Measurements on Li3TaO4 (C2/c) find a volume of 9.43 Å³/atom (293 K, diffraction).
Q: What does HSE06 give for Li3TaO4 (P63mc)?
A: The atomic volume is 11.2 Å³/atom.

Q: What does HSE06 give for Na2CuTaSe4 (P-42m)?
A: The atomic volume is 37.0 Å³/atom.

Q: What does r2SCAN+rVV10 give for Bi2CdS4 (Pnma)?
A: The atomic volume is 24.1 Å³/atom.

Experiment gives BaZnSn (P63/mmc) a volume of 31.37 Å³/atom (diffraction).
Q: What does PBE give for BaZnSn (P6_3/mmc, #194)?
A: The atomic volume is 32.2 Å³/atom.

Task: estimate the PBE result for Cs2BaEuI6 (R3, #146).
Answer: atomic volume 58.5 Å³/atom

Task: estimate the r2SCAN result for BaMgZnAs2 (P4_2/mmc, #131).
Answer: atomic volume 24.3 Å³/atom

Task: estimate the r2SCAN result for TlCl3 (C2/m, #12).
Answer: atomic volume 29.7 Å³/atom

Q: What does r2SCAN give for CsMoF4 (P1, #1)?
A: The atomic volume is 21.0 Å³/atom.

In the lab, TiIr (P4/mmm) shows a volume of 15.21 Å³/atom (diffraction).
Q: What does PBE give for L10 TiIr?
A: The atomic volume is 15.1 Å³/atom.

Task: estimate the rev-vdW-DF2 result for Lu4O4TeSe (P4/mmm).
Answer: atomic volume 17.4 Å³/atom

Q: What does r2SCAN give for RbNaCrN2 (P-1, #2)?
A: The atomic volume is 15.8 Å³/atom.

Q: What does r2SCAN+rVV10 give for RbIBr2 (Pa-3, #205)?
A: The atomic volume is 38.2 Å³/atom.